Computed values

Li17Fe6N12 (space group I222) by r2SCAN => calculated band gap E$_g$ 0.00 eV
trigonal La$_2$NH$_3$ (space group P$\bar{3}$m1) by HSEsol => total magnetic moment per atom 0.00 Bohr magnetons per atom
WB2 (space group Pmmn) by PBE => B$_0$ 310 GPa; vs experiment: WB2 (P63/mmc): bulk modulus 349 GPa (powder, ultrasonic)
triclinic AlSiO(OH)$_5$ (space group P1) by r2SCAN+rVV10 => volumetric mass density 3.02 g/cm^3, cohesive energy E$_c$ 4.77 eV per atom
monoclinic Mn$_2$Fe$_2$PdZn (space group Cm) by r2SCAN => ΔH$_f$ -0.10 eV per atom
monoclinic AlBO$_3$ (space group C2/c) by r2SCAN => modulus of elasticity in shear 152 GPa, modulus of elasticity in tension 375 GPa
TlMgVO4 (space group R3) by r2SCAN => volumetric mass density 4.52 g/cm^3, cohesive energy E$_c$ 5.19 eV per atom
trigonal BePO$_3$F (space group P3m1) by r2SCAN => V/N 16.8 Å³ per atom
triclinic Be$_3$H$_4$Cl$_2$ (space group P1) by HSE06 => V/N 14.0 Å³ per atom
monoclinic Au$_2$BrCl (space group C2/m) by r2SCAN+rVV10 => ΔH$_f$ -0.18 eV per atom
triclinic Fe$_2$(NH$_3$)$_2$O$_3$ (space group P$\bar{1}$) by r2SCAN+rVV10 => V/N 9.7 Å³ per atom
orthorhombic PmMg$_4$Zn$_2$ (space group Fmmm) by r2SCAN => volumetric mass density 4.16 g/cm^3, energy above the convex hull of competing phases 78 meV atom⁻¹, total DOS at the Fermi energy 0.55 per eV per atom
ScFe2B2 (space group I4/mmm) by PBE => volumetric mass density 5.68 g/cm^3, energy above the convex hull of competing phases -6 meV atom⁻¹, cohesive energy E$_c$ 5.83 eV per atom, total DOS at the Fermi energy 0.53 per eV per atom
trigonal Li$_{13}$Ni$_2$N$_4$ (space group P3m1) by r2SCAN => volumetric mass density 1.74 g/cm^3, energy above the convex hull of competing phases 32 meV atom⁻¹, cohesive energy E$_c$ 2.92 eV per atom, total DOS at the Fermi energy 0.12 per eV per atom
hexagonal CsLuTe$_2$ (space group P6$_3$/mmc) by r2SCAN+rVV10 => ΔH$_f$ -1.58 eV per atom
trigonal CaZn$_2$As$_2$ (space group P$\bar{3}$m1) by r2SCAN => V/N 20.8 Å³ per atom; vs experiment: volume 21.03 Å³/atom (diffraction)